Simulation summary

Within HSE06+D3, monoclinic Sb2O5 in C2/c is found to have a calculated electronic band gap of 2.6 eV. In the lab, Sb2O5 (phase not stated) shows a band gap of 3.0 eV (anodic passive film on the metal).

monoclinic TlAsS2 in P21/c was studied in r2SCANh, where its calculated electronic band gap equals 2.5 eV. In the lab, it shows a band gap of 1.8 eV (lorandite).

Within HSEsol, orthorhombic perovskite SrZrO3 in Pnma is found to have a calculated electronic band gap of 5.3 eV.

Within CAM-B3LYP, chalcopyrite AgAlS2 (r2SCAN-optimized structure) is found to have a calculated electronic band gap of 6.0 eV. As measured, it has a band gap of 3.13 eV (single crystal, room-temperature gap).

1T-TiSe2 in P-3m1 was studied in r2SCAN0, where its calculated electronic band gap equals 0.9 eV. Experiment gives TiSe2 (P-3m1) a band gap of 0.08 eV (1T, normal state (1x1x1), 300 K, ARPES).

Mg3Sb2 in P-3m1 (on the r2SCAN+rVV10 structure) was studied in G0W0 from r2SCAN, plus r2SCAN's shift by spin-orbit coupling, where its calculated electronic band gap equals 0.8 eV. In the lab, it shows a band gap of 0.82 eV (0 K).

Within PBE0, tetragonal ErPO4 (remark: 4f levels left out) is found to have a calculated electronic band gap of 8.8 eV.

Within G0W0 from r2SCAN, plus r2SCAN's shift by spin-orbit coupling, alpha-MoO3 in Pnma (cell and ions relaxed in r2SCAN+rVV10) is found to have a calculated electronic band gap of 3.6 eV. Experiment gives it a band gap of 3.2 eV (orthorhombic alpha-MoO3).

eulytite-type Bi4Ge3O12 was studied in HSE06+D3, where its calculated electronic band gap equals 5.0 eV. Measurements on Bi4Ge3O12 (I-43d) find a band gap of 4.1 eV (eulytite, 298 K, approximate value).

Na2IrO3 in C2/m was studied in LAK, where its calculated electronic band gap equals 0.1 eV. Measurements on it find a band gap of 0.34 eV (monoclinic layered honeycomb, single crystal, 130 K, angle-integrated photoemission with in-situ potassium deposition).

Within LAK, monoclinic CsSbS2 in P21/c (cell and ions relaxed in r2SCAN+rVV10) is found to have a calculated electronic band gap of 2.4 eV.

hexagonal BaV6O11 in P63/mmc was studied in revPBE, where its calculated electronic band gap equals 0.0 eV.